At the PET-OMat-S (machine-learned potential) level, nickel gallium oxide (R3m) (uniaxial [0001] strain of +0.75%) shows a V/N of 10.7 Å³ per atom.
At the MACE-MPA-0 (machine-learned potential) level, CdIn2GeO6 (P-6m2) (at 10 GPa) shows a V/N of 12.6 Å³ per atom.
At the PBEsol level, PtCdH$_6$ (R$\bar{3}$) (P = 1.5 GPa) shows a V/N of 8.6 Å³ per atom.
At the PBEsol level, GaInCu$_2$O$_4$ (P$\bar{3}$m1) shows a V/N of 12.3 Å³ per atom.
According to PET-OMat-S (machine-learned potential), TaTiVC$_3$ (I4mm) ((001) biaxial strain, ε = +1.6%) has a V/N of 10.5 Å³ per atom.
At the PBEsol level, GeO2 (P6322) shows a V/N of 17.6 Å³ per atom. Experiment gives GeO2 (P42/mnm) a volume of 9.23 Å³/atom (diffraction).
According to PBE+D3, SrBaAs$_4$O$_{12}$ (P2/m) has a V/N of 13.7 Å³ per atom.
At the vdW-DF level, titanium (P6/mmm) shows a V/N of 17.6 Å³ per atom. As measured, Ti (P63/mmc) has a volume of 17.64 Å³/atom (diffraction).
At the PBE level, AlZrC$_2$ (P4/mmm) shows a V/N of 11.8 Å³ per atom.
According to LDA, trisodium bismuthide (Fm$\bar{3}$m) has a V/N of 25.9 Å³ per atom.
According to PBE, Ni$_6$CoMn (Pmm2) (uniaxial [001] strain of +3%) has a V/N of 11.3 Å³ per atom.
According to PBEsol, cubic lanthanum titanium trioxide (Pm$\bar{3}$m) has a V/N of 11.9 Å³ per atom. In experiments on it, the volume is 12.05 Å³/atom (diffraction).
At the vdW-DF-cx level, AlIn$_3$P$_4$ (Cm) shows a V/N of 24.7 Å³ per atom.
At the PET-OMAD-S (machine-learned potential) level, lanthanum silver oxysulfide (P3m1) shows a V/N of 21.4 Å³ per atom. Measurements on LaAgOS (P4/nmm) find a volume of 18.53 Å³/atom (diffraction).
At the PBE level, Ag9InSn2 (P-6m2) (+1.2% biaxial strain in the (11-20) plane) shows a V/N of 20.1 Å³ per atom.
According to rev-vdW-DF2, GeBi$_3$SbSe$_7$ (P3m1) has a V/N of 27.4 Å³ per atom.